Simulation summary

RPBE gives a neutral K-on-Rb antisite defect in Sn<sub>2</sub>KRbO<sub>3</sub> [R-3m] (+1% biaxial strain in the (0001) plane of the ordered structure, 28-atom supercell) a theoretical largest spacing between adjacent energy levels near the Fermi level of 1.170 eV and a theoretical highest occupied to lowest unoccupied eigenvalue gap of 1.170 eV. Experimentally, ZrO2 (P21/c) has a band gap of 5.5 eV. LDA predicts that baddeleyite (ZrO2) has a theoretical largest spacing between adjacent energy levels near the Fermi level of 3.444 eV and a theoretical highest occupied to lowest unoccupied eigenvalue gap of 3.444 eV. When undoped NaI (Fm-3m) is measured, the band gap is 5.89 eV. HSE06@PBE predicts that the I_i⁰ defect in rock-salt NaI (32-atom cell) has a theoretical largest spacing between adjacent energy levels near the Fermi level of 2.255 eV, a theoretical highest occupied to lowest unoccupied eigenvalue gap of 1.151 eV, a net spin magnetisation per cell of 1 Bohr magnetons and a highest spin magnetic moment among all atomic sites of 0.218 Bohr magnetons. PBE gives ordered Si0.5Ge2.5N4 [#6] a theoretical largest spacing between adjacent energy levels near the Fermi level of 2.590 eV and a theoretical highest occupied to lowest unoccupied eigenvalue gap of 2.590 eV. In experiments on undoped InBO3 (calcite type, R-3c), the band gap is 5.3 eV (powder). HSE06@PBE gives a neutral B vacancy in calcite-type InBO3 [R-3c] (40-atom cell) (remark: doubtful) a theoretical largest spacing between adjacent energy levels near the Fermi level of 1.714 eV. PBE predicts that Sr3AlAs3 (strontium aluminum arsenide) [#64] has a theoretical largest spacing between adjacent energy levels near the Fermi level of 0.971 eV and a theoretical highest occupied to lowest unoccupied eigenvalue gap of 0.971 eV. As measured, undoped GaSe (R3m) has a band gap of 2.1 eV (Photoluminescence). HSE06@PBE gives the S_Se defect (site 2 of 2) in gamma-GaSe [#160] (1 in 14) a theoretical largest spacing between adjacent energy levels near the Fermi level of 1.582 eV and a theoretical highest occupied to lowest unoccupied eigenvalue gap of 1.582 eV. PBE predicts that ordered Hf0.25Zr0.5Ti0.25O2 [#6] has a theoretical largest spacing between adjacent energy levels near the Fermi level of 3.060 eV and a theoretical highest occupied to lowest unoccupied eigenvalue gap of 3.060 eV. HSE06@PBE predicts that HfSnS4 [P-3m1] has a theoretical largest spacing between adjacent energy levels near the Fermi level of 1.772 eV and a theoretical highest occupied to lowest unoccupied eigenvalue gap of 1.772 eV. PBEsol predicts that Ni substituting for Sn in Ba2TiSnO6 [P4mm] (1 in 4) has a theoretical largest spacing between adjacent energy levels near the Fermi level of 1.730 eV and a theoretical highest occupied to lowest unoccupied eigenvalue gap of 0.425 eV. r2SCAN gives the V_In⁰ defect (site 2 of 3) in ordered In0.5Al0.5As [#1] (24-atom cell) a theoretical largest spacing between adjacent energy levels near the Fermi level of 1.007 eV and a theoretical highest occupied to lowest unoccupied eigenvalue gap of 0.000 eV. Experimentally, AgInS2 (Pna21) has a band gap of 1.98 eV (300 K, polarized electroreflectance). PBEsol predicts that AgInS2 (silver indium sulfide) [#33] has a theoretical largest spacing between adjacent energy levels near the Fermi level of 0.390 eV and a theoretical highest occupied to lowest unoccupied eigenvalue gap of 0.390 eV. PBEsol predicts that a neutral O vacancy (next to 1 Ge, 1 Si and 1 Sn) in Ge2SnSiO8 [Immm] (36-atom cell) has a theoretical largest spacing between adjacent energy levels near the Fermi level of 1.756 eV and a theoretical highest occupied to lowest unoccupied eigenvalue gap of 1.756 eV. Experiment gives CoAl2O4 (Fd-3m) a band gap of 3.9 eV (powder, nanostructure, diffuse reflectance). LDA gives CoAl2O4 spinel a theoretical largest spacing between adjacent energy levels near the Fermi level of 0.797 eV and a theoretical highest occupied to lowest unoccupied eigenvalue gap of 0.423 eV. HSE06@PBE gives a sheet of Sb4S3Te3 a theoretical largest spacing between adjacent energy levels near the Fermi level of 1.002 eV and a theoretical highest occupied to lowest unoccupied eigenvalue gap of 1.002 eV. When unstrained AlPO4 (phase not stated) is measured, the optical gap is 8.1 eV. r2SCAN gives AlPO4 [#82] (under -1.5% of biaxial strain in the (001) plane) a theoretical largest spacing between adjacent energy levels near the Fermi level of 6.483 eV and a theoretical highest occupied to lowest unoccupied eigenvalue gap of 6.483 eV.